formula & symmetry & system & functional & remark & result & experiment \\
\hline
monoclinic GaAlO3 & C2/m & - & DFT-LDA & - & computed min. direct gap 3.197 eV & GaAlO3 (alloy, R-3c): band gap 6.45 eV (film, XPS energy-loss onset) \\
Sn$_{8}$CuAu & C222, orthorhombic & - & PET-MAD-S 1.6 (machine-learned potential) & - & compression modulus 54 GPa & - \\
Li$_{2}$CN$_{2}$ & I4/mmm, tetragonal & - & GGA-PBE & - & computed electronic band gap 3.9 eV & - \\
RuCo$_{3}$Si$_{8}$ & Pm$\bar{3}$m, cubic & - & MACE-MPA-0 (machine-learned potential) & - & E$_{form}$ -0.4 eV/atom & - \\
alpha-quartz SiO$_{2}$(0001) surface & - & 9.1 Å thick & TPSS & doubtful: it includes the strain energy of another functional's geometry & surface energy σ 2.4 J/m² & SiO2 (quartz, P3121): mean surface energy 0.78 J/m² (powder) \\
ε-TaN(10$\bar{1}$0) surface & P$\bar{6}$2m, hexagonal & 10.5 Å thick & GGA-PBEsol & - & E$_{vac}$ − E$_{F}$ 3.9 eV & TaN (phase not stated): work function 4.3 eV (film, approximate, gate metal) \\
ReSTe(001) surface & F$\bar{4}$3m, cubic & 15.0 Å thick & GGA-PBEsol & - & E$_{vac}$ − E$_{F}$ 4.8 eV & - \\
β-GaSe & P63/mmc & sheet, 3 layers & PBE+D3(BJ) & - & VBM depth below vacuum 5.3 eV & GaSe (P-6m2): ionisation energy 5.4 eV (ultraviolet photoemission in ultrahigh vacuum) \\
Cd$_{5}$S$_{3}$Te$_{2}$(100) surface & I$\bar{4}$m2, tetragonal & 4.4 Å thick & GGA-PBE & - & average nearest-neighbour interatomic distance 2.577 Å; film thickness t from the outermost nuclear positions 3.600 Å; shortest interatomic distance d$_{min}$ 2.478 Å & - \\
Cu$_{6}$Ag(001) surface & C2/m, monoclinic & 11.5 Å thick & GGA-PBEsol & - & E$_{vac}$ − E$_{F}$ 4.3 eV & - \\
rutile GeO$_{2}$(001) surface & P4$_{2}$/mnm, tetragonal & 7.3 Å thick & HSE06@PBE & - & computed electronic band gap 2.0 eV & bulk GeO2 (rutile, P42/mnm): band gap 4.68 eV \\
Au$_{3}$K$_{2}$(100) surface & Immm, orthorhombic & 4.8 Å thick & GGA-PBEsol & doubtful & near-Fermi-level density of states (DOS, window half-width ≈ 0.2 eV) 0.398 states/eV per atom & - \\
chalcopyrite InLiS$_{2}$ & I$\bar{4}$2d, tetragonal & Sb dopant on a S site, 6.25% Sb-doped & HSE06@PBE & - & computed electronic gap between occupied and empty levels 1.025 eV; total spin magnetic moment of the cell 1 μ_B; maximum local spin moment 0.285 μ_B & - \\
Ga10AlSbP12 & P1 & - & GFN1-xTB (tight binding) & - & speed of sound (shear waves, polycrystal) 2.553 km s⁻¹; Debye temperature (elastic) 300.9 K & - \\
MoGeSi(010) surface & Fdd2, orthorhombic & 11.0 Å thick & r2SCAN meta-GGA & - & E$_{vac}$ − E$_{F}$ 4.3 eV & - \\
AlScN$_{2}$ & Cm, monoclinic & - & PET-MAD-S 1.6 (machine-learned potential) & - & mean atomic volume 12 A^3/atom & - \\